When monoclinic CdNi$_{2}$Ba$_{2}$ (space group C2/c) is calculated with PBE, the formation energy is -0.1 eV/atom.

We ran B3LYP on hexagonal ScN (space group P6$_{3}$mc) (at the lattice parameters of InN) and found that its calculated band gap is 4.4 eV. As measured, unstrained ScN (Fm-3m) has a band gap of 0.9 eV.

When tetragonal NbHfC$_{2}$ (space group P4/mmm) ((001) in-plane biaxial strain of +3%) is calculated with PBEsol, the density of states within about 0.2 eV of the Fermi level is 0.304 states/eV per atom, the mean Fermi velocity is 7.043 10⁵ m/s, the energy relative to the unstrained cell is 40.88 meV/atom and the mean in-plane stress, positive in tension is 17.36 GPa.

We ran PBE on LiNaO (space group I4/mmm) and found that its volume is 15 Å³/atom.

We ran r2SCAN on ScHf3Al12 (space group P4mm) and found that its density of states within about 0.4 eV of the Fermi level is 0.262 states/eV per atom.

When monoclinic ZnSn$_{7}$O$_{8}$ (space group Cm) (uniaxially strained by +2% along [100], zero transverse strain) is calculated with rev-vdW-DF2 (remark: doubtful: the k-points may have missed a band edge, or a crossing of bands), the electron effective mass is 0.49 m_e.

We ran PET-OMat-S (machine-learned potential) on hcp Os (uniaxially strained by +2% along [11-20], zero transverse strain) (remark: without LO-TO splitting) and found that its highest zone-center phonon is 198 cm-1.

We ran PBEsol on a sheet of BiSb$_{3}$Se$_{2}$Te$_{4}$ (+0.5% uniaxial strain along the shortest lattice vector) and found that its transverse strain in the plane is -0.120 %.

When TiSnS4 (space group P-3m1) (+1.6% biaxial strain in the (0001) plane) is calculated with PBE+D3(BJ), the lattice constant a is 3.587 Å, the lattice constant c is 11.23 Å, the density is 3.911 g/cm³, the mean distance to the nearest neighbour is 2.512 Å, the shortest distance from Ti to its first shell of neighbours is 2.463 Å and the longest distance from Ti to its first shell of neighbours is 2.463 Å.

When orthorhombic Rb$_{2}$Se$_{5}$ (space group P2$_{1}$2$_{1}$2$_{1}$) is calculated with HSE06@PBE, the calculated smallest direct gap is 1.875 eV.

We ran MACE-MPA-0 (machine-learned potential) on tetragonal ZnAu$_{2}$O$_{4}$ (space group I4$_{1}$/amd) (remark: without LO-TO splitting) and found that its highest zone-center phonon is 611 cm-1.

We ran r2SCAN on W2Mo3 (space group C2/m) (+0.75% uniaxial strain along [100]) and found that its density of states within about 0.2 eV of the Fermi level is 0.504 states/eV per atom, its energy relative to the unstrained cell is 0.990 meV/atom and its uniaxial stress, positive in tension is 2.881 GPa.

We ran GW (G₀W₀@PBE) on zinc-blende GaN (space group F-43m) and found that its calculated band gap is 2.4 eV. Experimentally, GaN (F-43m) has a band gap of 3.23 eV (zincblende, 298 K).

We ran PBEsol on K2SeBr6 (space group Fm-3m) (-0.5% biaxial strain in the (001) plane) and found that its density is 3.832 g/cm³, its mean distance to the nearest neighbour is 2.803 Å, its shortest distance from Se to its first shell of neighbours is 2.563 Å, its longest distance from Se to its first shell of neighbours is 2.566 Å and its strain normal to the (001) plane is 0.513 %.

When monoclinic As$_{2}$P$_{5}$I$_{3}$ (space group Cm) (pressure: 4 GPa) is calculated with PBE+D3(BJ), the volume is 22 Å³/atom.

When InScN2 (space group P3m1) (on the lattice of InAlN2) is calculated with PET-MAD-S 1.6 (machine-learned potential), the shear modulus (Hill average) is 30.93 GPa, the Young's modulus (Hill average) is 89.15 GPa, the elastic constant C11 is 313.9 GPa, the elastic constant C12 is 232.7 GPa, the elastic constant C13 is 224.6 GPa and the elastic constant C33 is 284.0 GPa.

We ran vdW-DF-cx on rhombohedral Mn$_{2}$P$_{2}$S$_{3}$Se$_{3}$ (space group R3) and found that its largest spin moment on one atom is 4.214 μB. In the lab, MnPS1.5Se1.5 (alloy, layered rhombohedral, MnPSe3 type, R-3) shows an ordered moment of 4.37 μB (for Mn, 15 K, neutron magnetic PDF).

We ran PBEsol on rhombohedral BiNaS$_{2}$ (space group R-3m) and found that its volume is 23 Å³/atom.

We ran PBE on monoclinic Pt$_{2}$PdRuGe$_{4}$ (space group Pm) and found that its density of states within about 0.2 eV of the Fermi level is 0.249 states/eV per atom.

When ZnCd3O4 (space group Pm-3m) is calculated with revPBE, the volume is 13 Å³/atom.

When monoclinic TaCl$_{5}$ (space group P2$_{1}$/c) is calculated with HSE06, the calculated band gap is 3.9 eV.

We ran PET-MAD-S 1.6 (machine-learned potential) on monoclinic InAgB$_{4}$C$_{4}$ (space group P2/m) and found that its formation energy is 0.2 eV/atom.

We ran PBE on B2 RuAl (space group Pm-3m) and found that its bulk modulus is 205 GPa. Experimentally, it has a bulk modulus of 208 GPa (polycrystal, experimental column of Table 8).

When cubic SrRb$_{3}$ (space group Pm-3m) is calculated with r2SCAN, the formation energy is 0.1 eV/atom.